First-principles data

HSE03 gives Mg2RhAl3 (space group R-3m) (at 10 GPa) a density of states within about 0.2 eV of the Fermi level of 0.269 states/eV per atom.
WC predicts that Ni5CuIn4 (space group P4/mmm) has a density of states within about 0.2 eV of the Fermi level of 0.497 states/eV per atom.
HSE06 gives ZrSc<sub>2</sub>Pt<sub>3</sub>Zn<sub>3</sub> (space group Amm2) a density of states within about 0.2 eV of the Fermi level of 0.622 states/eV per atom.
r2SCAN+SOC gives Y4PdAu2Zn (space group R-3m) (+2% uniaxial strain along [11-20]) a density of states within about 0.2 eV of the Fermi level of 0.525 states/eV per atom.
PBEsol predicts that Co3Ni7 (space group Amm2) (-1% uniaxial strain along [100]) has a density of states within about 0.2 eV of the Fermi level of 1.281 states/eV per atom, a spin polarisation near the Fermi level of -75.41 %, a largest spin moment on one atom of 1.683 μB, an energy relative to the unstrained cell of 0.666 meV/atom and a uniaxial stress, positive in tension of -1.855 GPa.
vdW-DF-cx predicts that CuMoFe<sub>2</sub>Pt<sub>4</sub> (space group P4/mmm) (+1.5% biaxial strain in the (001) plane) has a density of states within about 0.2 eV of the Fermi level of 0.684 states/eV per atom, a spin polarisation near the Fermi level of -18.88 % and a largest spin moment on one atom of 2.894 μB.
optB88-vdW predicts that AuZn2 (space group Immm) (on the lattice of AuAg2) has a density of states within about 0.2 eV of the Fermi level of 0.331 states/eV per atom.
WC gives AuSi<sub>4</sub> (space group Ccce) (remark: doubtful: the k-mesh, or the interpolation on it, may be too coarse) a density of states within about 0.2 eV of the Fermi level of 0.402 states/eV per atom.
r2SCAN+rVV10 predicts that Zr<sub>2</sub>SnS<sub>4</sub>Te<sub>2</sub> (space group Cm) has a density of states within about 0.2 eV of the Fermi level of 0.196 states/eV per atom.
r2SCAN gives δ-Sb<sub>2</sub>Te a density of states within about 0.2 eV of the Fermi level of 0.072 states/eV per atom.
rev-vdW-DF2 gives Rh2Al2Sn (space group P-3m1) (on the lattice of Rh2In2Sn) a density of states within about 0.2 eV of the Fermi level of 0.510 states/eV per atom.
optB86b-vdW predicts that WAl8 (space group I4/mmm) has a density of states within about 0.2 eV of the Fermi level of 0.493 states/eV per atom.
optPBE-vdW gives Zr<sub>2</sub>Rh<sub>2</sub>GaAl (space group P-6m2) a density of states within about 0.2 eV of the Fermi level of 0.658 states/eV per atom.
HSE06 gives Y<sub>4</sub>Ir<sub>3</sub>Au (space group P4/mmm) (at 6 GPa) (remark: doubtful) a density of states within about 0.2 eV of the Fermi level of 0.332 states/eV per atom.
rVV10 gives Al<sub>3</sub>BN<sub>2</sub>Sb<sub>2</sub> (space group Pm) a density of states within about 0.2 eV of the Fermi level of 0.262 states/eV per atom.
OFR2 gives Hf<sub>3</sub>Sn (space group Pm-3n) (on the lattice of Nb3Sn) a density of states within about 0.2 eV of the Fermi level of 1.042 states/eV per atom.
PBEsol predicts that HfAlIr<sub>2</sub> (space group Fm-3m) has a density of states within about 0.2 eV of the Fermi level of 0.895 states/eV per atom and a mean Fermi velocity of 3.255 10⁵ m/s.
rMS-RPBEl predicts that HfTiP (space group P-62m) (-0.5% uniaxial strain along [11-20]) has a density of states within about 0.2 eV of the Fermi level of 0.846 states/eV per atom, an energy relative to the unstrained cell of 0.303 meV/atom and a uniaxial stress, positive in tension of -1.227 GPa.
HSE06 predicts that La<sub>6</sub>LuGaO (space group F-43m) has a density of states within about 0.2 eV of the Fermi level of 0.682 states/eV per atom.
SCAN predicts that Ti3MoB4 (space group R-3m) has a density of states within about 0.2 eV of the Fermi level of 0.389 states/eV per atom.
PBEsol gives Sc<sub>2</sub>Ni<sub>4</sub>AlSi<sub>3</sub> (space group P-4m2) (+3.38% shear strain between [110] and [001]) a density of states within about 0.2 eV of the Fermi level of 0.572 states/eV per atom, an energy relative to the unstrained cell of 3.327 meV/atom and a shear stress of 2.269 GPa.
PBEsol gives Sr<sub>2</sub>Ag<sub>2</sub>PtO<sub>2</sub>Se<sub>2</sub> (space group I4/mmm) a density of states within about 0.2 eV of the Fermi level of 0.382 states/eV per atom.
HSE06 gives Sb<sub>2</sub>InSn (space group P4/mmm) (-3% biaxial strain in the (001) plane) (remark: doubtful: the k-mesh, or the interpolation on it, may be too coarse) a density of states within about 0.2 eV of the Fermi level of 0.444 states/eV per atom and a mean Fermi velocity of 9.300 10⁵ m/s.
LDA predicts that SnGe (space group Amm2) (-1.5% uniaxial strain along [100], other dimensions held) has a density of states within about 0.2 eV of the Fermi level of 0.372 states/eV per atom and a uniaxial stress, positive in tension of -2.025 GPa.
PBEsol predicts that AuIn<sub>2</sub>SnBi (space group P3m1) (+3% biaxial strain in the (0001) plane) has a density of states within about 0.2 eV of the Fermi level of 0.452 states/eV per atom and a mean in-plane stress, positive in tension of 1.467 GPa.
HSE06 gives L10 CoPt (+2.25% shear strain between [100] and [001]) (remark: doubtful: it relaxed to a cell whose proportions differ from the given one's by over 8%) a density of states within about 0.2 eV of the Fermi level of 0.295 states/eV per atom, a spin polarisation near the Fermi level of -25.80 %, a largest spin moment on one atom of 2.496 μB, an energy relative to the unstrained cell of -2.698 meV/atom and a shear stress of 1.736 GPa. In the lab, CoPt (P4/mmm) shows an ordered moment of 1.7 μB (for Co, on a powder).
PBEsol predicts that Cs<sub>2</sub>CrBr<sub>6</sub> (space group Fm-3m) has a density of states within about 0.2 eV of the Fermi level of 1.174 states/eV per atom, a spin polarisation near the Fermi level of 67.59 % and a largest spin moment on one atom of 2.195 μB.
r2SCAN predicts that Pt<sub>5</sub>Ag<sub>4</sub> (space group I4/mmm) has a density of states within about 0.2 eV of the Fermi level of 0.538 states/eV per atom.
PBEsol predicts that Mn<sub>2</sub>AlB<sub>2</sub> MAB phase (+2.4% biaxial strain in the (100) plane, other dimensions held) has a density of states within about 0.2 eV of the Fermi level of 0.539 states/eV per atom, a spin polarisation near the Fermi level of 44.69 %, a largest spin moment on one atom of 0.491 μB, an energy relative to the unstrained cell of 14.28 meV/atom and a mean in-plane stress, positive in tension of 10.31 GPa. Experiment gives unstrained Mn2AlB2 (Cmmm) an ordered moment of 0.71 μB (for Mn, 1.6 K, neutron powder diffraction).
PBEsol gives D03 Fe<sub>3</sub>Si a density of states within about 0.2 eV of the Fermi level of 0.906 states/eV per atom, a mean Fermi velocity of 2.090 10⁵ m/s, a spin polarisation near the Fermi level of 13.46 %, a shear modulus (Hill average) of 111.6 GPa, a Young's modulus (Hill average) of 287.6 GPa and an elastic constant C11 of 310.4 GPa. Measurements on Fe3Si (Fm-3m) find a shear modulus of 88 GPa (experimental value quoted from Rausch and Kayser), a Young's modulus of 200 GPa (polycrystal, 293 K, flexural resonance) and a C11 of 232 GPa (single crystal, 293 K, ultrasonic).
r2SCAN+D3(BJ) gives CuZnS<sub>2</sub> (space group P3m1) a density of states within about 0.2 eV of the Fermi level of 0.471 states/eV per atom and a mean Fermi velocity of 3.965 10⁵ m/s.
PBEsol+SOC gives ScPtAuCu (space group Pmmm) (+2.25% biaxial strain in the (001) plane) a density of states within about 0.2 eV of the Fermi level of 0.630 states/eV per atom and a mean Fermi velocity of 3.581 10⁵ m/s.